Simulation summary

According to SevenNet-l3i5 (machine-learned potential), neutral Mo_Co (site 2 of 2) in MoRu₄Co₃ (Cmm2, No. 35) (32-atom cell, from the pure elements) has a formation energy of -0.07 eV.
At the DFT-PBEsol level, Y₄GaAu₃ (Cm, No. 8) shows a volume of 23.0 Å³ per atom.
According to PET-MAD-S 1.6+D3(BJ) (machine-learned potential), ZnS (C222, No. 21) has a volume of 17.4 Å³ per atom. In experiments on ZnS (10-layer polytype, P63mc), the volume is 19.76 Å³/atom (diffraction).
According to PET-OMAD-S (machine-learned potential), SrRhZn (P4/nmm, No. 129) has a volume of 23.2 Å³ per atom.
According to DFT-HSE06, the (001) surface of CaMg3Zn (P21/m) (7.8 Å film) has a work function of 3.12 eV.
According to DFT-r2SCAN, Sb_Sn in Cu₇Sn (Fm-3m, No. 225) (1 in 4) has a lattice constant a of 7.424 Å, a mean distance from the doped site to its 12 nearest neighbours of 2.629 Å and a change in volume per atom of 0.145 %.
At the rVV10 level, Zr₂TiS₃Se₃ (Cm, No. 8) (remark: without LO-TO splitting) shows a highest zone-center phonon frequency of 319 cm⁻¹.
According to HSE03, a neutral Ge vacancy (5-fold site) in Ca2AgZn4Ge3 (P-4m2) (30-atom cell) has a density of states within about 0.4 eV of the Fermi level of 0.219 states/eV per atom.
According to HSE12, Ta₂Nb₃Ni (R-3m, No. 166) has a calculated band gap of 0.00 eV.
At the DFT-PBEsol level, neutral V_Au in AuGaSe₂ (Cc, No. 9) (32-atom cell, from the pure elements) shows a formation energy of 0.68 eV.
At the DFT-PBEsol level, a (10-10)-oriented surface of Ti₅In (P-62m, No. 189) (4.4 Å film) shows a density of states within about 0.2 eV of the Fermi level of 2.469 states/eV per atom.
According to HSE03, neutral Bᵢ in Y₅Co₂Cu (Fmmm, No. 69) (32-atom cell) has a density of states within about 0.4 eV of the Fermi level of 0.784 states/eV per atom.
At the DFT-HSE06 level, a (11-20)-oriented surface of MoAs (P-6m2, No. 187) (6.6 Å film) shows a density of states within about 0.2 eV of the Fermi level of 0.515 states/eV per atom.
According to DFT-HSE06, a (001)-oriented surface of Rh₂ZnIn₅ (P4₂/m, No. 84) (7.1 Å film) has a density of states within about 0.2 eV of the Fermi level of 0.352 states/eV per atom.
According to DFT-PBEsol, Ag₃Ga₂AlSe₆ (I-4, No. 82) has an elastic constant C13 of 52.70 GPa, an elastic constant C33 of 71.56 GPa, an elastic constant C44 of 22.75 GPa and a Poisson's ratio (Hill average) of 0.363.
At the DFT-PBEsol level, Se_S in RbAuZnS₂ (C2/m, No. 12) (1 in 12) shows a calculated widest gap near the Fermi level of 1.661 eV and a calculated gap between filled and empty levels of 1.661 eV.
According to DFT-HSE06, Zn substituting for B in SrYBS4 (P21/m) (1 in 4) has a substitution energy of 1.02 eV.
At the PET-OMat-S (machine-learned potential) level, Pt₄Ni₃Ga (I4/mmm, No. 139) shows a shear modulus (Hill average) of 72.43 GPa, a Young's modulus (Hill average) of 194.6 GPa, an elastic constant C11 of 284.8 GPa, an elastic constant C12 of 171.8 GPa, an elastic constant C13 of 176.2 GPa and an elastic constant C33 of 251.5 GPa.
According to AM05, a neutral In vacancy (next to 4 P) in In3GaP2Sb2 (R3m) (32-atom cell, from the pure elements) (remark: doubtful: it includes the strain energy of another functional's geometry) has a formation energy of 3.50 eV.
At the CAM-B3LYP+SOC level, In₂GaAsSb₂ (P-4m2, No. 115) shows a calculated widest gap near the Fermi level of 1.879 eV and a calculated gap between filled and empty levels of 1.879 eV.
According to DFT (LDA), a (010)-oriented surface of HgZnS₂ (Pna2₁, No. 33) (11.9 Å film) has an ionization potential of 6.08 eV.
According to DFT-PBEsol, MgAg₂SiS₄ (I-42m, No. 121) has a formation energy of -0.66 eV per atom.
According to DFT-HSE06, neutral V_Ni (next to 4 In and 8 Ni) in TaNi₆In (P4/mmm, No. 123) (32-atom cell) (remark: doubtful: the average over energy may be far from the value at the Fermi level itself, and can even change the other way) has a density of states within about 0.4 eV of the Fermi level of 0.204 states/eV per atom.
At the rVV10 level, neutral Hᵢ in Mo₂S₃Te (Pmm2, No. 25) (24-atom cell) (remark: doubtful) shows a calculated widest gap near the Fermi level of 0.230 eV.